As measured, MoO2 (P42/mnm) has a volume of 11.02 Å³/atom (diffraction). With MACE-MPA-0 (machine-learned potential), we obtain for rutile MoO2 [P42/mnm] a volume of 12.2 Å^3/atom.
With r2SCAN+D3(BJ), we obtain for SbNbS₄ [I4̄, no. 82] a volume of 28.1 Å^3/atom.
Calculations on GeCSi₆ [Cm, no. 8] (-1.2% biaxial strain parallel to (100)) with optB88-vdW yield a volume of 18.6 Å^3/atom.
With Stillinger-Weber (force field), we obtain for Zn₆Hg₂S₇Se [P3m1, no. 156] (+2% biaxial strain parallel to (112̄0)) a volume of 21.8 Å^3/atom.
In the lab, AlSb (F-43m) shows a volume of 28.86 Å³/atom (diffraction). With PBE+D3, we obtain for zinc-blende AlSb a volume of 29.6 Å^3/atom.
Calculations on TlCu₂Se₂ [I4/mmm, no. 139] (-2.4% biaxial strain parallel to (100)) with DFT-PBEsol yield a volume of 19.7 Å^3/atom.
Calculations on Ta3NbC4 [C2/m] (+0.8% uniaxial strain along [010]) with PET-OMat-S (machine-learned potential) yield a volume of 11.3 Å^3/atom.
Calculations on GaAlIn₃As₅ [Cm, no. 8] (+1% uniaxial deformation along [010]) with DFT-PBEsol yield a volume of 26.0 Å^3/atom.
Calculations on Fe₂Cs₃F₇ [I4/mmm, no. 139] with PBE+U yield a volume of 18.7 Å^3/atom.
Calculations on NiCo₂IrGe₂ [P4̄m2, no. 115] with DFT-PBE yield a volume of 13.6 Å^3/atom.
Experimentally, unstrained BiOBr (P4/nmm) has a volume of 20.64 Å³/atom (diffraction). With r2SCAN+D3(BJ), we obtain for tetragonal BiOBr (+0.75% uniaxial deformation along [100]) a volume of 21.0 Å^3/atom.
Calculations on Nb₂ZrHfN₄ [P2/m, no. 10] with SevenNet-0 (machine-learned potential) yield a volume of 11.5 Å^3/atom.